Simulation summary

Cu2 S4 V1, As dopant on a S site (As_S) in a sheet, 1 in 16; r2SCAN; unit cell dimension a 5.236 Å; thickness t measured between outermost atomic centres 3.147 Å; ⟨dNN⟩ (dopant site, 3-fold coordination) 2.469 Å; per-atom area change ΔA/A0 -5.958 %
silver aluminum sulfide (AgAlS2) [Pna2_1], Se dopant on a S site (Se_S) (site 2 of 2), 1 in 16; LDA (remark: doubtful: it includes the strain energy of another functional's geometry); energy of substitution 0.6 eV
Ir1 Rh1 Sn1 Zn1 [F-43m], (110) surface plane, 8.8 Å film; HSEsol; N(E) within ~0.2 eV of EF 0.414 states/eV per atom
plutonium ditelluride (PuTe2) [P4/nmm], (100) surface plane, 10.9 Å film; r2SCAN; calculated band gap Eg 0.0 eV
Ge2SSe [P21/c], sheet, 1 layer; TASK; calculated smallest direct gap 2.221 eV; vs observed: bulk Ge2SSe (alloy, Pnma): smallest direct gap 1.38 eV (polarised absorption and photoreflectance)
PdNi2B [Cmcm], Ga substituting for B, 1 in 6; r2SCAN+SOC; N(E) within ~0.4 eV of EF 0.729 states/eV per atom
tetragonal SrHfO3 [I4/mcm], Ir substituting for Hf, 1 in 8; TASK; net magnetic moment of the simulation cell (spin only) 1.002 μ_B; largest atomic spin magnetic moment 0.702 μ_B
Fe2 Ir1 [C2/m], (100) surface plane, 16.7 Å film; BEEF-vdW; work function Φ 4.7 eV
Cl2 F2 Rb1 Sc1 [P4/mmm]; HSE06; calculated band gap Eg 6.1 eV
ScCo4Sn2Ge4 [I-42m], (001) surface, 8.3 Å film; HSE06 (remark: doubtful); work function Φ 4.8 eV
Mo1 Si1 Ti1 [P-62m]; PET-OMat-S (machine-learned potential); second-order elastic constant C44 90.19 GPa; Poisson's ratio (Voigt–Reuss–Hill average) 0.304; longitudinal wave speed cL in a polycrystal 6.864 km/s; transverse sound velocity vt of the polycrystalline aggregate 3.645 km/s; Debye temperature from elastic wave velocities 489.9 K
pyrite-type SnN2, (001) surface plane, 7.6 Å film; HSE06; surface energy per unit area 1.6 J/m²
Hf3 O1 Zr1 [Pm-3m], N dopant on an O site (N_O), 25% N; r2SCAN; unit cell dimension a 4.510 Å; ⟨dNN⟩ (dopant site, 6-fold coordination) 2.229 Å; per-atom volume change ΔV/V0 0.223 %
RuPS [P21/c], Te substituting for S, 1 in 12; r2SCAN+rVV10; energy of substitution 1.9 eV
Mg7 Sb1 [P-6m2], neutral Mg vacancy (V_Mg) (site 3 of 3), 48-atom cell, Mg-rich; PBEsol (remark: doubtful); defect formation energy 0.6 eV
In2 La1 Mg1 Zn1 [I-4m2], (100) surface plane, 4.5 Å film; HISS; N(E) within ~0.2 eV of EF 0.372 states/eV per atom
Co1 Fe1 Mn3 Ni1 Pd2 [C2/m]; r2SCAN (remark: doubtful: it includes the strain energy of another functional's geometry); energy of mixing ΔE_mix (reference states: Fe4CoPd2Ni and Mn4CoPd2Ni, both in space group I4/mmm) 16.40 meV/atom
Ba4SbTe2Br [I4/mmm]; rev-vdW-DF2 (remark: doubtful); electron effective mass m* 0.36 m₀
Bi2 Ti1 [Fddd], (100) surface plane, 8.6 Å film; HSE06 (remark: doubtful: it includes the strain energy of another functional's geometry); surface energy per unit area 0.8 J/m²
CaPb2Br6, neutral Br vacancy (next to 1 Ca and 2 Pb) in a sheet, 27-atom cell; HISS (remark: doubtful); ionization energy 5.4 eV
Hf1 Sn1 Zr1 [P31m], Ti dopant on a Hf site (Ti_Hf), 1 in 9; r2SCAN+D3(BJ)+SOC (remark: doubtful: it includes the strain energy of another functional's geometry); energy of substitution 0.0 eV
Mg1 Rh4 Sb2 Y1 [R-3m], (11-20) surface plane, 4.4 Å film; r2SCAN; work function Φ 3.5 eV
P2 Pt5 [C2/c]; r2SCAN; calculated band gap Eg 0.0 eV
Nb5 Ta8 [P-1]; PBEsol; N(E) within ~0.4 eV of EF 1.298 states/eV per atom
Mg2CdZn3O6 [Pm], neutral Zn vacancy (site 3 of 3), 24-atom cell; r2SCAN+D3(BJ)-ATM; net magnetic moment of the simulation cell (spin only) 2 μ_B; largest atomic spin magnetic moment 0.399 μ_B
C2 S3 Se1 Ta4 [Pm]; r2SCAN+D3(BJ); volume 16 A^3/atom
Ca2 Hg1 Sn1 [Fm-3m]; HSE06; calculated band gap Eg 0.2 eV
Ca1 Ga1 Pt1 [P-6m2], (11-20) surface plane, 10.7 Å film; HISS; calculated band gap Eg 0.0 eV
Au6 Ba3 Sr1 [Amm2]; PBEsol; volume 29 A^3/atom
Nb2 S7 Se1 Sn2 [P3m1], Ga dopant on a Nb site (Ga_Nb) (next to 3 S and 3 Se), 1 in 6; LDA; N(E) within ~0.4 eV of EF 0.282 states/eV per atom
Hf2 La1 Pd9 [P4/mmm], Au dopant on a Pd site (Au_Pd) (site 1 of 4), 1 in 18; r2SCAN+SOC (remark: doubtful: it includes the strain energy of another functional's geometry); energy of substitution 0.7 eV
RbCdInI5Br [P1]; PBEsol; relative permittivity εr (electronic contribution, averaged over directions) 4.024; direction-averaged n(0) 2.006